Sr2SmBiO6 [P21/c] by r2SCAN → minimum Bi–O interatomic distance 2.10 Å, minimum Sm–O interatomic distance 2.30 Å, minimum Sr–O interatomic distance 2.51 Å
Li₄CuMn₃(PO₄)₄ [No. 6] by r²SCAN+U → minimum P–O interatomic distance 1.52 Å, minimum Cu–O interatomic distance 1.96 Å, minimum Li–O interatomic distance 2.06 Å, minimum Mn–O interatomic distance 2.09 Å
La4AsP2Te [P2/m] by r²SCAN+rVV10 → ρ × λ (worst axis) 33.7 ×10⁻¹⁶ Ω m²
LiLu₂OsO₆ (lithium lutetium osmium oxide) [No. 14] by r2SCAN → Bader partial charge averaged over Li sites 0.90 e, Bader partial charge averaged over Lu sites 2.22 e, Bader partial charge averaged over Os sites 2.26 e, Bader partial charge averaged over O sites -1.27 e
La₂MgS₄ (lanthanum magnesium sulfide) [No. 122] by r2SCAN → main component Vzz of the EFG tensor at La 11.9 ×10²¹ V/m², EFG asymmetry parameter η at the La site 0.63, abs(CQ) for La 59.4 MHz, highest NQR transition frequency for La 12.2 MHz, main component Vzz of the EFG tensor at Mg 2.23 ×10²¹ V/m², EFG asymmetry parameter η at the Mg site 0.00
Ni₂PdF₆ (nickel palladium fluoride) [No. 162] by r²SCAN+U → ab-plane hole mass 5.0 m_0, hole effective mass along c 2.8 m_0
BaPdAg₂In intermetallic [No. 44] by r2SCAN → number of 5s electrons per indium atom in filled states 1.5, occupied In 5s band centre relative to EF -5.34 eV, number of 5p electrons per indium atom in filled states 2.3, occupied In 5p band centre relative to EF -2.53 eV
MnAu₂Zn₂ intermetallic [No. 12] by r2SCAN → main component Vzz of the EFG tensor at Mn 4.33 ×10²¹ V/m², EFG asymmetry parameter η at the Mn site 0.11, abs(CQ) for Mn 34.6 MHz, highest NQR transition frequency for Mn 10.3 MHz, main component Vzz of the EFG tensor at Zn -2.05 ×10²¹ V/m², EFG asymmetry parameter η at the Zn site 0.03
Ag₂AuIn intermetallic [No. 119] by r2SCAN → bulk modulus B0 103 GPa
Ta₂Co₂Zn intermetallic [No. 127] by r2SCAN → computed bandgap 0.00 eV
C₂₄H₁₆CuF₆O₄ [No. 2] by r²SCAN+rVV10 → magnetic moment 0.02 μB/atom
K2NaCdF6 [P21/c] by r2SCAN → μ0M 0.074 T, spin polarization at EF -100 %
FeCo₂Zn intermetallic [No. 123] by r2SCAN → optical absorption per unit volume of a small spherical particle in water between 400 and 700 nm 14 μm²/μm³, optical absorption per unit volume of a small spherical particle in water between 700 and 1350 nm 4.7 μm²/μm³
ScTa2Ru [Immm] by r2SCAN → modulus of rigidity 81.6 GPa, modulus of elasticity in tension 212 GPa, Poisson's ratio ν 0.30, density ρ 12.1 g/cm³, bulk modulus B 173 GPa, elastic anisotropy index Aᵁ 0.08
Cs₅CrCl₈ (cesium chromium chloride) [No. 65] by r²SCAN+U+rVV10 → E_f -2.00 eV/atom
Ga5Sn4 [I4/mmm] by r2SCAN → nearest-neighbour Ga–Ga distance 3.01 Å, minimum Ga–Sn interatomic distance 3.01 Å
HfNbMoAl intermetallic [No. 216] by r2SCAN → number of 3p electrons per aluminum atom in filled states 2.3, occupied Al 3p band centre relative to EF -2.73 eV
B-type Dy₂O₃ by r2SCAN → modulus of rigidity 71.1 GPa, modulus of elasticity in tension 186 GPa, Poisson's ratio ν 0.31, density ρ 9.06 g/cm³, bulk modulus B 158 GPa, elastic anisotropy index Aᵁ 0.86; vs experiment: Dy2O3 (Ia-3): Young's modulus = 169.1 GPa (polycrystal, sonic resonance), bulk modulus = 150 GPa (293 K); Dy2O3 (Mn2O3 type, Ia-3): shear modulus = 64.4 GPa (polycrystal, 298 K, resonance), Poisson's ratio = 0.313 (polycrystal, 298 K, resonance); Dy2O3 (bcc, Ia-3): density = 8.15 g/cm³
AgNiCo3O8 [C2/m] by r²SCAN+U → modulus of rigidity 40.4 GPa, modulus of elasticity in tension 106 GPa, Poisson's ratio ν 0.32, density ρ 5.26 g/cm³, bulk modulus B 80.7 GPa, elastic anisotropy index Aᵁ 6.2
CaLaPd₁₀ intermetallic [No. 47] by r2SCAN → main component Vzz of the EFG tensor at Ca 2.71 ×10²¹ V/m², EFG asymmetry parameter η at the Ca site 0.03, abs(CQ) for Ca 2.67 MHz, highest NQR transition frequency for Ca 0.573 MHz, main component Vzz of the EFG tensor at La 9.48 ×10²¹ V/m², EFG asymmetry parameter η at the La site 0.00
Rh₄Ge₃As [No. 6] by r2SCAN (remark: metallic, and in good metals electrons carry most of the heat) → Pugh's ductility index (B/G) 2.22, longitudinal sound velocity vL 5.44 km s⁻¹, transverse sound velocity 2.89 km s⁻¹, average sound velocity 3.23 km s⁻¹, characteristic Debye temperature Θ 388 K, glass limit of κ_lat 1.0 W m-1 K-1
RuSbO₄ [No. 14] by r2SCAN → main component Vzz of the EFG tensor at Ru -12.9 ×10²¹ V/m², EFG asymmetry parameter η at the Ru site 0.51, abs(CQ) for Ru 143 MHz, highest NQR transition frequency for Ru 41.0 MHz, main component Vzz of the EFG tensor at Sb -8.20 ×10²¹ V/m², EFG asymmetry parameter η at the Sb site 0.18
CoGe2F6 [C2/c] by r²SCAN+U → average Bader volume per Co atom 9.5 Å3, average Bader volume per Ge atom 17.9 Å3, average Bader volume per F atom 14.5 Å3
K2NaInP2 [Ibam] by HSE06 → computed bandgap 1.90 eV
Cs₃AlGe₂O₇ [No. 15] by r2SCAN → hull distance 0.0 meV atom⁻¹, cohesive energy (E_coh) 4.79 eV/atom, density ρ 4.42 g/cm³
Y5Mg16Cu5 [Cmcm] by r2SCAN → E_f -0.14 eV/atom
FrNaH₂ (francium sodium hydride) [No. 129] by r2SCAN → hull distance 3 meV atom⁻¹, density ρ 4.40 g/cm³, energy of formation including the spin-orbit interaction -0.237 eV/atom
MgZrIn intermetallic [No. 194] by r2SCAN → stiffness coefficient c11 156 GPa, stiffness coefficient c12 50.3 GPa, stiffness coefficient c13 41.4 GPa, stiffness coefficient c33 164 GPa, stiffness coefficient c44 68.5 GPa
Pt₂Ag₂Au₅ intermetallic [No. 2] by r2SCAN (remark: metallic, and in good metals electrons carry most of the heat) → Pugh's ductility index (B/G) 4.80, longitudinal sound velocity vL 3.47 km s⁻¹, transverse sound velocity 1.40 km s⁻¹, average sound velocity 1.59 km s⁻¹, characteristic Debye temperature Θ 184 K, glass limit of κ_lat 0.53 W m-1 K-1
NiU₃O₁₀ (nickel uranium oxide) [No. 2] by HSE06 → highest Ni on-site moment magnitude within atom-centered spheres 1.71 Bohr magnetons
Ag₅SnSe₆ (silver tin selenide) [No. 12] by r2SCAN → minimum Ag–Se interatomic distance 2.61 Å, minimum Sn–Se interatomic distance 2.69 Å
TiIr₄Ga₃ intermetallic [No. 51] by r2SCAN → interband ε2 at 3 eV 18, interband ε2 at 5 eV 11